Simulation summary

## orthorhombic HfO3Sr (Cmcm), Er_{Sr} center (8-fold site), on 1 of 8 sublattice sites
DFT-PBEsol results
calculated maximum bandgap in the neighbourhood of the Fermi energy: 0.960 eV
calculated E_LUMO − E_HOMO: 0.000 eV
measured: undoped HfO3Sr (cubic perovskite, Pm-3m): band gap 6.1 eV

## monoclinic Hf2Pt3Se5Te5 (Cm), Cl_{Se} center (site 1 of 5), on 1 of 10 sublattice sites
PET-MAD-S 1.6 (machine-learned potential) results
remark: doubtful: it includes the strain energy of another functional's geometry
substitution energy E_sub: 0.2 eV

## tetragonal LaLi4O8Sb3 (I4mm)
DFT-HSE06 results
directional harmonic mean hole mass ⟨1/mh*⟩⁻¹: 0.304 m_0

## trigonal O6PbRuTe (P312), neutral Li_{i} center, periodic cell with 27 atoms
PBE0 results
remark: doubtful
calculated maximum bandgap in the neighbourhood of the Fermi energy: 1.201 eV
calculated E_LUMO − E_HOMO: 0.000 eV

## orthorhombic Al8AsP7 (Amm2), neutral V_{Al} center (site 5 of 6), periodic cell with 32 atoms
DFT-r2SCAN results
remark: doubtful: the cell, or its vacuum, may be too small for this result
average outward displacement of the defect's nearest neighbors: 0.397 Å
greatest distance moved by any host atom: 0.847 Å

## orthorhombic CCr3Ga(110) slab (Cmcm), 5.4 Å thick film
DFT-r2SCAN results
remark: doubtful
average DOS within approximately ±0.2 eV of the Fermi level: 0.516 states/eV per atom
DOS spin polarization near EF: 8.41 %
maximum local spin moment: 2.569 μ_B

## rhombohedral AuBi2Cs3Rb2 (R-3m)
DFT-r2SCAN results
formation enthalpy: -0.6 eV per atom

## AuAlTe2 (I-42d)
DFT-HSE06 results
V/N: 30 Å³ per atom

## monoclinic BiBr6Rh (C2), free-standing 2D crystal, layer count 3
r²SCAN+rVV10 results
ionisation energy: 6.5 eV

## Pb3SnSe2Te2 (P4mm), neutral Sn-on-Pb antisite (site 2 of 3), 32-atom cell
r²SCAN+rVV10 results
calculated E_LUMO − E_HOMO: 0.197 eV

## tetragonal AgPtY2 (P4/mmm), neutral Ag_{Pt} center, 32 atoms per supercell, pure elements as reference
r²SCAN+SOC results
remark: doubtful: it includes the strain energy of another functional's geometry
defect formation energy: 1.8 eV

## tetragonal BiTe3Y4 (I4/mmm)
SOGGA results
remark: doubtful: it includes the strain energy of another functional's geometry
formation enthalpy: -1.3 eV per atom

## hexagonal Fe6Sn6Ti (P6/mmm), neutral V_{Fe} center, periodic cell with 39 atoms
DFT-r2SCAN results
remark: not the ground state
average outward displacement of the defect's nearest neighbors: -0.028 Å
greatest distance moved by any host atom: 0.122 Å

## LuSn2 (Cmcm), (001) surface, 6.4 Å film
HSE12 results
work function Φ: 4.1 eV

## Zr2TaSi2 (P4/mbm), (100) surface, 13.7 Å film
vdW-DF-C09 results
calculated E_gap: 0.0 eV

## monoclinic Au3In2Pt(100) slab (C2/m), 19.0 Å thick film
DFT (LDA) results
work function Φ: 4.6 eV

## tetragonal Fe7Mn(100) slab (I4/mmm), 7.9 Å thick film
vdW-DF2 results
magnetic moment: 2.2 μB per atom

## Ba3NF3 (P21/m), (010) surface, 4.0 Å film
HISS results
E_vac − E_CBM: 1.0 eV

## Rb2Li2PbO4 (C2/m)
DFT (LDA) results
⟨ε∞⟩: 3.992
isotropically averaged refractive index n(λ → ∞): 1.998

## tetragonal Al2NiRu2 (P4/m)
PET-OMat-S (machine-learned potential) results
formation enthalpy: -0.5 eV per atom

## Mg2CuTeO6 (P1), neutral O vacancy (site 6 of 6), 30-atom cell
PBEsol0 results
calculated E_LUMO − E_HOMO: 2.813 eV
total spin moment ms of the cell: 3 μ_B
maximum local spin moment: 0.777 μ_B

## tetragonal Bi8Rh3Y4 (P-4m2), neutral Y_{Rh} center (site 2 of 3), 30 atoms per supercell, pure elements as reference
optB88-vdW results
remark: doubtful: it includes the strain energy of another functional's geometry
defect formation energy: 0.6 eV

## tetragonal Al9MgSc2 (P4/mmm), neutral Al_{Sc} center, periodic cell with 48 atoms
DFT-r2SCAN results
average DOS within approximately ±0.4 eV of the Fermi level: 0.352 states/eV per atom

## tetragonal AlIn5Rb4 (I4mm)
GW (G₀W₀@HSE06) results
calculated E_gap: 0.5 eV

## Hf5TaRu6 (Immm), neutral Ru-on-Hf antisite (site 2 of 3), 24-atom cell, from the pure elements
r²SCAN+rVV10 results
remark: doubtful: it includes the strain energy of another functional's geometry
defect formation energy: 2.9 eV

## hexagonal Ge2Ir3SiTi3 (P-62m)
DFT-PBEsol results
V/N: 15 Å³ per atom

## MgGeAs2 (I-42d)
HISS results
calculated maximum bandgap in the neighbourhood of the Fermi energy: 1.882 eV
calculated E_LUMO − E_HOMO: 1.882 eV

## tetragonal CoO6Sr2W
DFT-r2SCAN results
remark: not the ground state
maximum local spin moment: 2.629 μ_B
measured: CoO6Sr2W (P21/c): ordered moment 2.35 μB (powder, for Co, 4 K, neutron diffraction)

## InPtZnZr, (110) thin film, ≈9 Å thick, In → Sn substitution at the outermost In sites
DFT-HSE06 results
remark: doubtful: this k-mesh is coarse for a metal
work function Φ: 4.2 eV

## β-W, Sc_{W} center (12-fold site), on 1 of 32 sublattice sites
r²SCAN+rVV10 results
average DOS within approximately ±0.4 eV of the Fermi level: 0.461 states/eV per atom

## hexagonal Al3PdRh2Zr3(10-10) slab (P-62m), 18.5 Å thick film
TASK results
work function Φ: 3.4 eV

## triclinic Al12As2GeP7Sb2 (P1), closely spaced dopants
DFT (LDA) results
remark: doubtful: it includes the strain energy of another functional's geometry
defect pairing energy (negative when pairing is favourable): -0.162 eV